Simulation summary

crystal; space group; system; method; remark; result; experimental value
Ga₂NV₃; #213; P substitutional on N (P_N), 1 out of 4; DFT-r2SCAN; -; average DOS within approximately ±0.4 eV of the Fermi level 0.612 states/eV per atom; -
Al₄AsInP₄; #160; -; DFT-HSE06; -; average volume per atom 22.0 Å³/atom; -
Ag₂AlCuSe₄; #82; Co substitutional on Cu (Co_Cu), 1 out of 4; DFT-PBEsol; -; ΔE_sub 0.04 eV; -
LuMn6Sn6; P6/mmm; -; PBEsol+DMFT; -; "largest paramagnetic-state d-shell local moment at long times 3.102 μ_B; largest unscreened (instantaneous) d-shell local moment 3.364 μ_B"; -
orthorhombic perovskite yttrium indate(100); -; 8.7 Å thin film; DFT-HSE06; -; IP 6.70 eV; -
Mo₂P₃; #12; -; DFT-r2SCAN; -; average nearest-neighbor distance around P (CN = 4) 2.434 Å; -
Si₈Ti₃V; #5; Bi substitutional on Si (Bi_Si) (site 5 of 6), 1 out of 24; rev-vdW-DF2; -; average DOS within approximately ±0.4 eV of the Fermi level 0.454 states/eV per atom; -
2H-metallic silver; -; -; r2SCAN-L; -; average DOS within approximately ±0.4 eV of the Fermi level 0.274 states/eV per atom; -
SSeSnZn; #156; 2D form, 1-layer; rVV10; doubtful; IP 5.84 eV; -
Al₂NiSc(001); #63; 13.3 Å thin film; GAM; doubtful: it includes the strain energy of another functional's geometry; surface energy per unit area 2.54 J m-2; -
CuGaPt₂(100); #139; 7.9 Å thin film; r2SCAN+SOC; -; average DOS within approximately ±0.2 eV of the Fermi level 0.410 states/eV per atom; -
CuNiZr₂(010); #11; 4.1 Å thin film; DFT-HSE06; -; vacuum work function 3.87 eV; -
Br₃InSn(101̄0); #148; 4.5 Å thin film; HSE12s; -; conduction band minimum below the vacuum level 2.69 eV; -
ZrMo2O8; C2/c; -; DFT-HSE06; -; average nearest-neighbor distance around Zr (CN = 8) 2.203 Å; -
Zr8C4O3; C2/m; N substituting for C (site 3 of 3), 1 in 8; DFT-r2SCAN; -; "cell length a 9.264 Å; lattice constant b 9.316 Å; cell length c 6.538 Å; avg. dopant–NN distance (6 neighbors) 2.335 Å; change in average atomic volume -0.588 %"; -
Mg3IrCu2; P-3m1; (10-10) surface, 3.8 Å film; DFT-r2SCAN; -; "mean nearest-neighbour (NN) spacing 2.514 Å; vertical distance between the film's topmost and bottommost nuclei 3.657 Å; shortest interatomic distance 2.417 Å"; -
Ge₇Sn₅; #3; In substitutional on Ge (In_Ge) (site 4 of 4), 1 out of 14; DFT-PBEsol; -; ΔE_sub 0.35 eV; -
Ba3Sr3As4P2; P-62m; Y substituting for Ba, 1 in 9; DFT-HSE06; -; "computed maximum bandgap in the neighbourhood of the Fermi energy 0.682 eV; computed occupied-unoccupied gap 0.000 eV"; -
Ti3Mo2; -; (0001) film, about 9 Å thick ({111} on the underlying cubic axes); DFT (LDA); -; vacuum work function 3.95 eV; -
As₂Ba₄O(100); #107; 10.1 Å thin film; N12-SX; -; IP 2.03 eV; -
Ni₂PtSi₃; #160; -; DFT-r2SCAN; -; formation energy from the elements -0.39 eV per atom; -
HfSn4SSe9; -; Al substituting for Sn (site 2 of 4) in a sheet, 25% Al; DFT-r2SCAN; -; vacuum work function 6.36 eV; -
SSb₂Se₂; #160; 2D form, 3-layer; r2SCAN+rVV10; doubtful; conduction band minimum below the vacuum level 5.70 eV; -
AlB2-type chromium diboride; -; -; BLYP; -; "average DOS within approximately ±0.2 eV of the Fermi level 0.889 states/eV per atom; mean Fermi speed 2.543 10⁵ m/s; DOS spin polarization near E_F 54.76 %; largest on-site spin moment 0.870 μ_B"; ordered moment 0.5 μB (hexagonal C32 (AlB2-type), single crystal, for Cr, neutron scattering)